DFT results

Hf3TlN (Cmcm) was studied in r²SCAN, where its compression modulus equals 148 GPa. Within HSE06, alpha-BiBO is found to have an atomic volume of 11.9 Å³/atom. In the lab, it shows a volume of 11.13 Å³/atom (diffraction). RaSiO₃ (P1̄, No. 2) was studied in r²SCAN, where its ΔE_f equals -3.14 eV per atom. The (001) surface of BeAlSiO₃N (P2₁/m, No. 11) was studied in r²SCAN, where its IP equals 6.64 eV. K₂Ba₆Pt₃ (P3̄m1, No. 164) (spin-orbit: if heavy) was studied in Ziman's formula (on r2SCAN's electron-phonon coupling, with PBEsol's spin-orbit correction), where its temperature coefficient of the phonon-limited resistivity at room temperature (r2SCAN, with any spin-orbit correction) equals 0.338 % per K. The (103) surface of chalcopyrite MgSnAs2 (I-42d) was studied in r2SCAN+rVV10, where its surface energy equals 0.84 J m⁻². The (112) surface of V₂Ru₄ZnSn (P4/mmm, No. 123) was studied in r²SCAN, where its workfunction equals 4.58 eV. Within r2SCAN+rVV10, Mg₃W₃Si₄O₁₀S₆F₂ (Cm, No. 8) is found to have a Debye sound velocity of 2.62 km s⁻¹, a maximum sound velocity over all directions of 7.65 km s⁻¹, a speed of the slowest acoustic mode in its slowest direction of 1.60 km s⁻¹, a polycrystalline specific acoustic impedance ρv_L of 24.4 MRayl and an amorphous limit of the lattice thermal conductivity at room temperature from the Cahill model of 0.94 W/m·K.